Computed values

1. Pd5AlI2, freestanding sheet: PBEsol DOS within ~0.2 eV of EF 0.363 states/eV per atom
2. rocksalt CdSe, uniaxially strained by +2.4% along [111]: LDA (VWN) (remark: doubtful) DOS within ~0.2 eV of EF 0.243 states/eV per atom
3. hcp Hf [P6_3/mmc, no. 194]: revPBE+SOC DOS within ~0.2 eV of EF 0.790 states/eV per atom
4. PbGe [I-4m2, no. 119]: PBEsol DOS within ~0.2 eV of EF 0.502 states/eV per atom
5. Ni2AlFe [P4/mmm, no. 123]: revPBE DOS within ~0.2 eV of EF 0.778 states/eV per atom, Fermi-surface average of vF 3.199 10⁵ m/s, spin polarization near the Fermi level -52.69 %, maximum local spin moment 2.795 Bohr magnetons
6. Ni2Ga [P63/mmc]: PBE (remark: doubtful) DOS within ~0.2 eV of EF 0.503 states/eV per atom
7. GaAlNP [Pmm2, no. 25]: LDA (remark: doubtful) DOS within ~0.2 eV of EF 0.045 states/eV per atom
8. Sr2HfRuO6 [I4/m, no. 87], +2% (100) biaxial strain: RPBE DOS within ~0.2 eV of EF 0.299 states/eV per atom, spin polarization near the Fermi level -99.52 %, maximum local spin moment 1.377 Bohr magnetons, strain energy per atom 9.141 meV/atom, mean biaxial stress (tension positive) 5.266 GPa
9. Ni2PF [P3m1]: PBE DOS within ~0.2 eV of EF 0.655 states/eV per atom, Fermi-surface average of vF 1.720 10⁵ m/s
10. Mn2Au3Ni3 [P-4m2], on the lattice of Mn2Pd3Ni3: LDA (remark: doubtful) DOS within ~0.2 eV of EF 0.240 states/eV per atom, spin polarization near the Fermi level 38.21 %
11. LaBiFe2O6 [R32, no. 155], external pressure of 5 GPa: SCAN DOS within ~0.2 eV of EF 0.336 states/eV per atom, spin polarization near the Fermi level -46.19 %, maximum local spin moment 3.523 Bohr magnetons
12. L12 Fe3Ga: LDA (VWN) DOS within ~0.2 eV of EF 0.595 states/eV per atom, Fermi-surface average of vF 2.580 10⁵ m/s, spin polarization near the Fermi level -5.96 %, maximum local spin moment 2.286 Bohr magnetons [lab value: Fe3Ga (Fm-3m): ordered moment 2.5 μB (for Fe)]
13. Ta5Nb [P2/m, no. 10], +0.5% (001) biaxial strain: r2SCAN+rVV10 DOS within ~0.2 eV of EF 1.242 states/eV per atom
14. CSi9 [I-4m2, no. 119]: PBE (remark: doubtful) DOS within ~0.2 eV of EF 0.041 states/eV per atom
15. TiPt2NiSi4 [Pm, no. 6]: PBE DOS within ~0.2 eV of EF 0.584 states/eV per atom
16. Cu2NF [P-4m2], +1.2% uniaxial strain along [110]: PBE DOS within ~0.2 eV of EF 0.338 states/eV per atom, Fermi-surface average of vF 3.412 10⁵ m/s, strain energy per atom 0.142 meV/atom, uniaxial tensile stress (negative in compression) 0.349 GPa
17. SnSi3 [Pmma, no. 51]: r2SCAN+rVV10 (remark: doubtful: the k-mesh, or the interpolation on it, may be too coarse) DOS within ~0.2 eV of EF 0.122 states/eV per atom
18. rocksalt VN: r2SCAN DOS within ~0.2 eV of EF 0.806 states/eV per atom, Fermi-surface average of vF 4.421 10⁵ m/s, G_VRH 175.1 GPa, polycrystalline Young's modulus (Hill) 447.6 GPa, elastic stiffness c11 658.7 GPa, elastic stiffness c12 175.4 GPa [lab value: shear modulus 142 GPa (NaCl type), Young's modulus 357 GPa (NaCl type); VN (Fm-3m): C12 135 GPa (film, line-focus acoustic microscopy); VN (cubic, Fm-3m): C11 530 GPa (epitaxial single-crystal film on MgO(001), 1.2 um thick, SAW velocity directional variation)]
19. KRbMn2O3 [R-3m, no. 166], external pressure of 3 GPa: LDA DOS within ~0.2 eV of EF 0.444 states/eV per atom, spin polarization near the Fermi level -5.63 %, maximum local spin moment 3.830 Bohr magnetons
20. Fe2Ni5 [Immm, no. 71]: optB88-vdW DOS within ~0.2 eV of EF 1.057 states/eV per atom, spin polarization near the Fermi level -69.44 %, maximum local spin moment 2.642 Bohr magnetons
21. hcp Cu [P6_3/mmc, no. 194], +2.25% (10-10) biaxial strain: PBEsol DOS within ~0.2 eV of EF 0.328 states/eV per atom, Fermi-surface average of vF 9.730 10⁵ m/s, strain energy per atom 7.716 meV/atom, mean biaxial stress (tension positive) 4.848 GPa
22. In2NAs [R3m], -3% biaxial strain in the (11-20) plane: optB88-vdW DOS within ~0.2 eV of EF 0.171 states/eV per atom
23. Au [Im-3m]: optB88-vdW DOS within ~0.2 eV of EF 0.292 states/eV per atom, Fermi-surface average of vF 13.77 10⁵ m/s, elastic stiffness c11 133.8 GPa, elastic stiffness c12 142.6 GPa, elastic stiffness c44 52.11 GPa
24. AlB2-type YB2: LDA DOS within ~0.2 eV of EF 0.335 states/eV per atom, Fermi-surface average of vF 5.895 10⁵ m/s